Simulation summary

Compound	Symmetry	Case	Theory	Remark	Result	expt.
α-ferric oxide	R3̄c, no. 167	-	revTPSS	-	formation energy from the elements -1.3 eV atom⁻¹	formation enthalpy -196.5 kcal/mol (hematite, 298 K)
Cs2TeI6	Fm-3m	-	vdW-DF3-opt2	-	atomic volume 44 Å³/atom	-
L12 trinickel aluminide	-	based on the r2SCAN crystal structure	RPA	-	formation energy from the elements -0.4 eV atom⁻¹	formation enthalpy -153 kJ/mol (298 K, Knudsen effusion mass spectrometry)
V₂CuS₄	Fd3̄m, no. 227	-	B3LYP	-	calculated band-gap energy 0.0 eV	band gap 0 eV (spinel, a metal, no gap)
praseodymium arsenide (PrAs)	Fm3̄m, no. 225	-	B3LYP	-	unit-cell edge length a 6.165 Å	a = 6 Å (NaCl type (B1))
fluorite calcium fluoride	-	-	r2SCAN+D3	-	total (electronic + ionic) dielectric constant 7	static permittivity 6.92 (fluorite, 298 K)
hcp dysprosium	-	-	BEEF-vdW	4f moments left out	spin magnetic moment of Dy 0.00 μB	ordered moment 9.5 μB (for Dy, same in ferromagnetic and helical states, neutron diffraction)
thallium bismuth sulfide (TlBiS₂)	R3̄m, no. 166	geometry: r2SCAN-rVV10	G₀W₀@PBE	-	calculated minimum direct band gap 0.82 eV	band gap 0.4 eV
type-II clathrate Na₃Si₁₇	-	-	SCAN	-	atomic volume 20 Å³/atom	-
Al₂Co₃Si₃O₁₂	Ia3̄d, no. 230	-	vdW-DF-cx	-	unit-cell edge length a 11.449 Å	a = 11.46 Å (diffraction)
V₂NaO₄	C2/c, no. 15	-	BLYP	-	spin magnetic moment of V 1.16 μB	-
osmium digermanide (OsGe₂)	C2/m, no. 12	-	DFT (LDA)	-	formation energy from the elements -0.1 eV atom⁻¹	-
antifluorite magnesium germanide	-	-	DFT-PBEsol	-	longitudinal sound velocity 5.99 km s⁻¹; transverse sound velocity 3.78 km s⁻¹; ΘD 446 K	Debye temperature 363 K
Ni3P	I-4	-	r2SCAN0	-	atomic volume 11 Å³/atom	volume 10.98 Å³/atom (diffraction)
Ti₂Sm₂O₅S₂	I4/mmm, no. 139	-	r2SCAN+rVV10	-	unit-cell edge length a 3.808 Å; lattice parameter c 23.042 Å	a = 3.819, c = 22.964 Å (diffraction)
beta-lead dioxide	P4₂/mnm, no. 136	-	PET-MAD (a learned potential that was trained on r2SCAN), at its own relaxed structure and not DFT's	-	atomic volume 14 Å³/atom	volume 13.88 Å³/atom (diffraction)
BiAgP₂S₆	P1̄, no. 2	-	r2SCAN+rVV10	-	atomic volume 22 Å³/atom	volume 21.67 Å³/atom (293 K, diffraction)
β-nickel monoaluminide	-	-	rVV10	-	C33 208 GPa; C44 116 GPa; C66 116 GPa	C44 112.1 GPa (B2)
BaSO4	Pnma	-	vdW-DF3-opt2	-	C33 113 GPa; C44 6.5 GPa; C66 26.4 GPa	-
thallium arsenic selenide (Tl₃AsSe₃)	R3m, no. 160	-	r2SCANh	-	unit-cell edge length a 10.059 Å; lattice parameter c 7.227 Å	a = 9.8, c = 7.08 Å
BaV₂O₆·H₂O	P2₁2₁2₁, no. 19	-	vdW-DF-cx	-	C33 34.1 GPa; C44 15.4 GPa; C66 26.3 GPa	-
bismuthinite (Bi2S3)	Pnma	-	r2SCAN0	-	unit-cell edge length a 11.649 Å; unit-cell edge length b 3.973 Å; lattice parameter c 11.228 Å	a = 11.322 Å (powder X-ray diffraction, on the paper's own axes)
pyrochlore silver antimonate	-	-	DFT-PBEsol	-	formation energy from the elements -1.0 eV atom⁻¹	-
barium orthovanadate (Ba₃V₂O₈)	R3̄m, no. 166	-	DFT-r2SCAN	the highest polar mode's	zone-centre transverse optical phonon frequency 873 1/cm	-
hexagonal yttrium disilicide	-	-	vdW-DF2	-	unit-cell edge length a 4.191 Å; lattice parameter c 4.061 Å	a = 3.85, c = 4.14 Å (diffraction)
rubidium hexaiodotellurate (Rb₂TeI₆)	Fm3̄m, no. 225	-	HSE06+D3	-	calculated band-gap energy 1.6 eV	Rb2TeI6 (P4/mnc): optical gap 1.43 eV (optical)
terbium scandate (TbScO₃)	Pnma, no. 62	-	DFT-HSE06	-	atomic volume 12 Å³/atom	volume 12.39 Å³/atom (diffraction)
europium (Eu)	Im3̄m, no. 229	-	rVV10	-	unit-cell edge length a 4.273 Å	-
copper nitride (Cu₃N)	Pm3̄m, no. 221	-	HSE06+D3	the highest polar mode's	zone-centre transverse optical phonon frequency 709 1/cm	-
potassium tantalate (KTaO₃)	Pm3̄m, no. 221	-	r2SCAN0	-	unit-cell edge length a 3.968 Å	a = 3.989 Å (single crystal)
CoP3	Im-3	-	rev-vdW-DF2	-	C33 324 GPa; C44 113 GPa; C66 113 GPa	-
GdAlO3 perovskite	Pnma	-	DFT-r2SCAN	in its own antiferromagnetic order	magnetic moment 0.0 μB/atom	-